{"compound": "In3P2Sb", "space_group": "P3m1, no. 156", "method": "PET-OMAD-S (machine-learned potential)", "formation energy [eV per atom]": -0.11}
{"compound": "Cr", "space_group": "Im-3m, no. 229", "method": "TPSS", "density of states within about 0.2 eV of the Fermi level [states/eV per atom]": 0.671, "mean Fermi velocity [10⁵ m/s]": 5.459}
{"compound": "Al3PAs2", "space_group": "Imm2", "method": "PBE+D3", "bulk modulus [GPa]": 75}
{"compound": "B8Ta3V3", "space_group": "Cm, no. 8", "method": "DFT-r2SCAN", "lattice constant a [Å]": 14.02, "lattice constant b [Å]": 3.055, "lattice constant c [Å]": 6.348, "density [g/cm³]": 9.810, "mean distance to the nearest neighbour [Å]": 2.010, "β of the conventional cell [°]": 103.1}
{"compound": "CSi3", "space_group": "P3m1, no. 156", "system": "+2.4% biaxial strain in the (0001) plane", "method": "DFT-r2SCAN", "remark": "doubtful", "energy relative to the unstrained cell [meV/atom]": 13.37}
{"compound": "InGaAsSb", "space_group": "P3m1", "system": "+1% biaxial strain in the (0001) plane, other dimensions held", "method": "PET-MAD-S 1.6 (machine-learned potential)", "energy relative to the unstrained cell [meV/atom]": 2.004, "mean in-plane stress, positive in tension [GPa]": 1.084}
{"compound": "Ge-III", "method": "PW91", "calculated band gap [eV]": 0.23}
{"compound": "GeSiW", "space_group": "Cm, no. 8", "method": "SevenNet-0 (machine-learned potential)", "lowest optical phonon at the zone centre (negative if imaginary) [cm⁻¹]": 63.16}
{"compound": "ScSe2TaTe2", "space_group": "P3m1, no. 156", "method": "MS2", "remark": "doubtful: it includes the strain energy of another functional's geometry", "formation energy [eV per atom]": -0.81}
{"compound": "Pd6GeSi2", "space_group": "P-62m", "system": "+1% uniaxial strain along [11-20]", "method": "DFT (LDA)", "density of states within about 0.2 eV of the Fermi level [states/eV per atom]": 0.229}
{"compound": "O9Pb3Ti2Zr", "space_group": "P4mm, no. 99", "method": "DFT-PBEsol", "remark": "doubtful: it includes the strain energy of another functional's geometry", "formation energy [eV per atom]": -2.40}
{"compound": "CdPb2Se3", "space_group": "P-3m1, no. 164", "method": "DFT-PBE", "hole mass (harmonic mean over directions) [m_e]": 0.381, "shear modulus (Hill average) [GPa]": 20.06, "Young's modulus (Hill average) [GPa]": 53.21, "elastic constant C11 [GPa]": 75.35, "elastic constant C12 [GPa]": 39.44}
{"compound": "3C-CSi", "space_group": "F-43m, no. 216", "method": "DFT-PBE", "volume [Å³ per atom]": 10.5, "observed": "volume 10.35 Å³/atom (diffraction)"}
{"compound": "W3MoS8", "space_group": "Imm2", "system": "+2% biaxial strain in the (010) plane", "method": "GFN1-xTB (tight binding)", "electron effective mass [electron masses]": 0.70}
{"compound": "ilmenite CdO3Sn", "system": "-0.5% biaxial strain in the (0001) plane", "method": "MACE-MPA-0 (machine-learned potential)", "volume [Å³ per atom]": 13.5}
{"compound": "N2SiZn", "space_group": "P3m1, no. 156", "system": "-1.2% biaxial strain in the (0001) plane", "method": "DFT-PBE", "remark": "without LO-TO splitting", "highest zone-center phonon [cm⁻¹]": 999}
{"compound": "Co4MoNb", "space_group": "F-43m, no. 216", "system": "+3% uniaxial strain along [111]", "method": "DFT-PBEsol", "volume [Å³ per atom]": 12.0}
{"compound": "AgCrSSe", "space_group": "R3m", "system": "at 6 GPa", "method": "DFT-PBEsol", "largest spin moment on one atom [μB]": 2.747}
{"compound": "TaNbSb2O10", "space_group": "Pm", "method": "DFT-r2SCAN", "volume [Å³ per atom]": 13.7}
{"compound": "Al2TiW", "space_group": "P3m1, no. 156", "method": "DFT-PBEsol", "density of states within about 0.4 eV of the Fermi level [states/eV per atom]": 0.861}
{"compound": "I6InLi2Lu", "space_group": "Fm-3m, no. 225", "method": "DFT-PBE", "formation energy [eV per atom]": -0.93}
{"compound": "C3Hf2Ti", "space_group": "I4/mmm, no. 139", "method": "r2SCAN+SOC", "density of states within about 0.2 eV of the Fermi level [states/eV per atom]": 0.122}
{"compound": "half-Heusler HfNiSi", "method": "GW (G0W0@PBE)", "calculated band gap [eV]": 1.32}
{"compound": "Al2Cs3NbSi3", "space_group": "P-62m, no. 189", "method": "PET-OMat-S (machine-learned potential)", "elastic constant C44 [GPa]": 9.22}